Calculated properties

compound & space group & case & experimental value & theory & remark & result \\
\hline
B1 CsCl & - & (001)-oriented surface, d$_{slab}$ = 6.9 Å & CsCl (Pm-3m): ionisation energy 7.71 eV (photoelectric threshold) & vdW-DF-C09 & - & ionization potential (IP) 5.50 eV \\
ordered Ta$_{0.5}$Nb$_{0.5}$W$_{6}$ & Cmmm, orthorhombic & - & - & GFN1-xTB (tight binding) & - & incompressibility 300 GPa \\
ordered AlSb$_{0.75}$As$_{0.25}$ & P-43m, cubic & - & - & SevenNet-0 (machine-learned potential) & - & average volume per atom 28.4 Å³ per atom \\
K3NaCr2O8 & P-3m1 & Br substituting for O (2-fold site), 12.5% Br & - & HSEsol & doubtful & computed widest gap in the density of states around E$_{F}$ 2.159 eV \\
ordered Ta$_{0.5}$Nb$_{0.5}$Tc & Fm-3m, cubic & (110)-oriented surface, d$_{slab}$ = 9.0 Å & - & DFT (PBEsol) & doubtful: it includes the strain energy of another functional's geometry & specific surface energy 3.21 J/m^2 \\
ordered PbSe$_{0.8}$Te$_{0.2}$ & R-3m, rhombohedral & - & - & DFT (PBEsol) & doubtful: the gap is so narrow that the bands may be inverted & directionally averaged hole effective mass (harmonic mean) 0.098 m₀ \\
Al4TeSeS2 & P3m1 & Ge_Al (site 1 of 4), substituted fraction x = 1/16 & - & DFT-LDA & doubtful & total spin moment per cell 0.000 Bohr magnetons; highest spin magnetic moment among all atomic sites 0.000 Bohr magnetons \\
brucite-type H$_{2}$CdO$_{2}$ & - & neutral Cd monovacancy, periodic cell with 30 atoms & H2CdO2 (P-3m1): band gap 4.45 eV (nanostructure, 40 nm, optical absorption) & HSE06 hybrid DFT & - & computed widest gap in the density of states around E$_{F}$ 2.539 eV; computed energy of the lowest unoccupied state relative to the highest occupied state 0.466 eV; total spin moment per cell 2 Bohr magnetons; highest spin magnetic moment among all atomic sites 0.274 Bohr magnetons \\